Computed values

Q: What does HSE06 give for Cs2MgVF6 (cesium magnesium vanadium fluoride) in Fm-3m?
A: The calculated Eg is 4.91 eV.

Q: What does HSE06 give for CaGeSe2 in Pmc2_1?
A: The calculated Eg is 0.97 eV.

Q: What does r²SCAN give for the Hf-Pd-Ag compound HfPdAg in C2/m?
A: The calculated Eg is 0.00 eV.

Task: estimate the HSE06 result for KF in Pm-3m.
Answer: calculated Eg 8.91 eV
When KF (rocksalt, Fm-3m) is measured, the band gap is 10.7 eV.

Q: What does r²SCAN give for Ra2NiCoS4 in P4mm?
A: The calculated Eg is 0.00 eV.

Task: estimate the HSE06 result for orthorhombic bismuth titanate in Aea2.
Answer: calculated Eg 3.87 eV
When it is measured, the band gap is 3.33 eV (orthorhombic layered perovskite (Aurivillius), powder, UV-vis diffuse reflectance spectroscopy).

Q: What does HSE06 give for Rb2MoI5Br in Fmm2?
A: The calculated Eg is 0.17 eV.

Q: What does HSE06 give for KH4F5 in I41/a?
A: The calculated Eg is 9.95 eV.

Q: What does HSE06 give for CsIn3Br8 (cesium indium bromide) in P-3m1?
A: The calculated Eg is 2.69 eV.

Task: estimate the HSE06 result for Cs4GaCl5 (cesium gallium chloride) in I4.
Answer: calculated Eg 4.80 eV

Q: What does HSE06 give for C22H30N2O12 in P-1?
A: The calculated Eg is 3.86 eV.

Q: What does HSE06 give for K3AgMn2Cl8 (potassium silver manganese chloride) in P-3m1?
A: The calculated Eg is 4.19 eV.

Q: What does r2SCAN+U give for K2NpCl7 (potassium neptunium chloride) in C2/c?
A: The calculated Eg is 0.52 eV.

Task: estimate the r²SCAN result for SrAg8Se6 in R-3.
Answer: calculated Eg 0.00 eV

Task: estimate the r2SCAN+rVV10 result for Ra2P7I in P2_1/m.
Answer: calculated Eg 2.02 eV

Task: estimate the HSE06 result for C22H12MnO8 in P-1.
Answer: calculated Eg 3.24 eV